* K2SeBr3Cl3 [R3m, no. 160], 1/1 superlattice: HSE06@PBE theoretical electronic band gap 2.79 eV
* GeBi2SeTe3, sheet, parallel bilayer, Se-on-Te stacking: HSE03 (remark: doubtful: the step to a band edge, which was taken from another method's bands, may not hold here) theoretical electronic band gap 0.00 eV
* Bi2SeTe2, sheet, bilayer, parallel stacking, Te over Te: HSE06@PBE theoretical electronic band gap 0.98 eV
* SnHfH4 [R-3m, no. 166]: AM05 theoretical electronic band gap 0.00 eV
* Ga4PAsSb2 [Cm, no. 8]: rSCAN theoretical electronic band gap 0.00 eV
* FeScBi2O6 [R3, no. 146], 1/1 superlattice: LDA theoretical electronic band gap 0.89 eV
* CsCl-type CsI [Pm-3m]: GW (G0W0 from LDA) theoretical electronic band gap 5.76 eV; vs measured: band gap = 6.2 eV
* Cu2NiSn [Cmcm]: r2SCAN theoretical electronic band gap 0.00 eV
* Sn4SSe2Te [Pm]: GW (G0W0 from PBE) theoretical electronic band gap 0.71 eV
* tantalum diselenide, sheet: LDA (VWN) theoretical electronic band gap 0.00 eV
* BiSbSeTe2, sheet, parallel bilayer, Te-on-Sb stacking: HSE03 theoretical electronic band gap 0.78 eV
* Si2CGe [Pmn21]: MS2 theoretical electronic band gap 0.27 eV
* WSSe, sheet, 2L, θ = 180°, Se atop S: GLLB-SC theoretical electronic band gap 1.55 eV
* Zr2TiHfN4 [P-6m2, no. 187], 3/3 superlattice: PBE theoretical electronic band gap 0.00 eV
* NiCoAs2 [P-3m1, no. 164]: r2SCAN theoretical electronic band gap 0.00 eV
* Li2SrTa2O7 [I4/mmm]: MS2 theoretical electronic band gap 2.38 eV; vs measured: band gap = 3.9 eV (powder, diffuse reflectance)
* AlInSbAs [P3m1, no. 156], 2/2 superlattice: PBEsol+D3 theoretical electronic band gap 0.00 eV
* LiNaTeSe [P3m1, no. 156], 2/2 superlattice: PBE+D3(BJ) (remark: doubtful: so small a gap may close between the k-points) theoretical electronic band gap 0.05 eV
* GaAlIn2N4 [Pm, no. 6], 1/1 superlattice: PBE theoretical electronic band gap 0.97 eV
* Sn4Cu2AuPd [Pmm2, no. 25], 2/2 superlattice: PBE theoretical electronic band gap 0.00 eV
* ZnSnSe2, sheet, parallel bilayer, Se-on-Zn stacking: HSE03 theoretical electronic band gap 1.05 eV
* Zn2Cd2Se2TeS [P3m1, no. 156], 2/2 superlattice: HSE06@PBE theoretical electronic band gap 1.16 eV
* Bi2Te2S, sheet, two layers, turned 180°, Te over Te: PBE+D3(BJ) theoretical electronic band gap 0.75 eV
* B2 PdCu [Pm-3m, no. 221], 1/1 superlattice: RPBE theoretical electronic band gap 0.00 eV; vs measured: PdCu (Pm-3m): band gap = 0 eV (metallic, no gap)
* GaInSSe, sheet, parallel bilayer, Se-on-In stacking: HSE06+D3(BJ) theoretical electronic band gap 2.13 eV
* hafnium diselenide, sheet: PBE0@PBE theoretical electronic band gap 1.98 eV
* Ni2Co2RuFe [Pc, no. 7], 2/2 superlattice: LDA theoretical electronic band gap 0.00 eV
* WNb [P4/mmm, no. 123], 3/3 superlattice: PBE theoretical electronic band gap 0.00 eV
* silica [Fd-3m, no. 227]: HSE06 theoretical electronic band gap 7.06 eV; vs measured: SiO2 (amorphous, fused silica): band gap = 9.0 eV (298 K)
* CdBaAsF [P4/nmm, no. 129]: PBE theoretical electronic band gap 0.98 eV
* AlGaPAs [Pmm2], 3 + 3 superlattice: PBEsol theoretical electronic band gap 1.07 eV
* gallium selenide, sheet, parallel bilayer, Se-on-Ga stacking: HSE06@PBE theoretical electronic band gap 2.23 eV